Simulation summary

Crystal; Symmetry; System; experiment; Theory; Average volume per atom [Å³/atom]
NiAs-type CuSn; -; under an applied pressure of 4 GPa; CuSn (P63/mmc) at ambient pressure: volume = 19.33 Å³/atom (diffraction); PBEsol; 17.6
epsilon-Ti2N; P42/mnm; -; volume = 12.37 Å³/atom (diffraction); MACE-MPA-0 (machine-learned potential); 12.3